First-principles data

With DFT-HSE06, we obtain for eta-AuSn4 [Ccce] a unit-cell parameter a of 6.487 angstrom, a b lattice parameter of 11.961 angstrom and a unit-cell parameter c of 6.521 angstrom. Measurements on AuSn4 (Ccce) find a = 6.516 Å (298 K, Bond X-ray diffractometry, on the paper's own axes).
With r2SCANh, we obtain for tetragonal rutile SnO2 a unit-cell parameter a of 4.743 angstrom and a unit-cell parameter c of 3.188 angstrom. When it is measured, a = 4.73, c = 3.18 Å (cassiterite).
Calculations on Fe2SiO4 olivine with vdW-DF3-opt2 (remark: in its own antiferromagnetic order) yield a net magnetic moment μ of 0.00 μ_B/atom.
Calculations on Ni2TiAl [Fm-3m] with r2SCAN+D4 yield a net magnetic moment μ of 0.00 μ_B/atom.
With BLYP, we obtain for α-MnAs [P63/mmc] a net magnetic moment μ of 1.57 μ_B/atom. Measurements on it find a saturation moment per atom of 1.7 μB (NiAs type, extrapolated to 0 K, magnetization).
Calculations on YFe3 intermetallic [#166] with r2SCAN+rVV10 yield a V/N of 15.6 Å3/atom.
Calculations on BiVO8Se2 [#14] with DFT (LDA) yield a unit-cell parameter a of 6.662 angstrom, a b lattice parameter of 7.036 angstrom, a unit-cell parameter c of 26.585 angstrom and a β of 90.82 °.
Calculations on alpha-BiB3O6 [C2] with DFT-PBEsol (remark: of the electrons alone, at long wavelengths) yield a refractive index (RI) of 1.87 and a linear birefringence of 0.195. Experimentally, it has a refractive index of 1.7854 (single crystal, middle principal value).
Calculations on FeCaSi2O6 hedenbergite with optB88-vdW yield a ΔH_f of -2.73 eV atom⁻¹. In the lab, FeCaSi2O6 (C2/c) shows a formation enthalpy of -2839 kJ/mol (clinohedenbergite, 298 K, assessed, adjusted to phase-equilibrium data).
Calculations on tetragonal zircon VBiO4 [#141] with r2SCANh yield a V/N of 14.2 Å3/atom. Measurements on it find a volume of 14.63 Å³/atom (diffraction).
Calculations on ilmenite FeTiO3 [R-3] with HSEsol yield a G (polycrystalline average) of 70.2 GPa, a tensile modulus (isotropic) of 189 GPa, an isotropic Poisson ratio ν of 0.343, a stiffness matrix element C11 of 340 GPa, a stiffness matrix element C12 of 184 GPa and a stiffness matrix element C13 of 130 GPa.
Calculations on the cesium mercury iodide Cs2Hg3I8 [#8] (based on the r²SCAN-rVV10 crystal structure) with DD-RSH-CAM with spin-orbit coupling yield a calculated energy gap of 3.33 eV.
With PET-OMat (a learned potential that was trained on PBE), at its own relaxed structure and not DFT's, we obtain for rutile MgF2 a ΔH_f of -3.52 eV atom⁻¹. Experiment gives it a formation enthalpy of -1113 kJ/mol (298 K).
With r2SCAN with independent particles and r2SCAN's gap, where absorption reaches 1 per μm, we obtain for C [Fd-3m] (on the r2SCAN structure) (remark: by direct transitions alone, 1.53 eV above the indirect gap) a calculated optical gap of 5.90 eV. In the lab, it shows a band gap of 5.33 eV (diamond, 298 K).
Calculations on the cesium indium telluride CsInTe2 [#15] with PBE0 yield a calculated minimum direct energy gap of 2.91 eV.
With PBE0, we obtain for CaSnO3 [Pnma] a calculated energy gap of 4.97 eV. Experiment gives it an optical gap of 4.44 eV (perovskite).